Benchmark for Lu2CdS4 thiospinel

Density: calculated: DFT (PBEsol) 5.967 g/cm³; r2SCAN+rVV10 5.87 g/cm³; DFT (r2SCAN) 5.8 g/cm³; hybrid DFT (HSE06) 5.74 g/cm³; DFT (LDA) 6.117 g/cm³; DFT (PBE) 5.7 g/cm³ | measured: 5.85 g/cm³ (spinel); 5.91 g/cm³ (spinel, calculated from lattice parameters)
Lattice constant a: calculated: DFT (PBE) 11.11 Å; DFT (PBEsol) 10.95 Å; DFT (r2SCAN) 11.08 Å; DFT (LDA) 10.87 Å | measured: 11 Å (spinel)
Volume: calculated: r2SCAN+rVV10 23.87 Å³/atom; PET-OMat-S+D3(BJ) (machine-learned potential) 23.73 Å³/atom; hybrid DFT (HSE06) 24.41 Å³/atom; DFT (r2SCAN) 24.16 Å³/atom; DFT (PBE) 24.51 Å³/atom; DFT (LDA) 22.9 Å³/atom; CHGNet 0.3.0 (machine-learned potential) 24.57 Å³/atom; optB88-vdW 24.56 Å³/atom; PBEsol+D3(BJ) 22.97 Å³/atom; MACE-MPA-0 (machine-learned potential) 24.68 Å³/atom; DFT (PBEsol) 23.47 Å³/atom; PET-OMAD-S (machine-learned potential) 23.55 Å³/atom | measured: 23.41 Å³/atom (diffraction)